Calculated properties

When V (Im-3m) is measured, the volume is 13.89 Å³/atom (diffraction).
Q: What does DFT-PBE give for bcc V?
A: The atomic volume is 13 Å³ per atom.

Task: estimate the PBE+SOC result for hcp Ag [P63/mmc] (started as hcp).
Answer: electronic density of states near the Fermi level (within about 0.2 eV) 0.278 states/eV per atom and average band velocity magnitude at EF 13.39 10⁵ m/s

Experimentally, La (Fm-3m) at ambient pressure has a volume of 37.30 Å³/atom (diffraction).
Task: estimate the DFT-PBE result for hcp La (2 GPa).
Answer: atomic volume 35 Å³ per atom

Task: estimate the DFT-PBEsol result for BaSi2Zn2 [I4/mmm].
Answer: atomic volume 20 Å³ per atom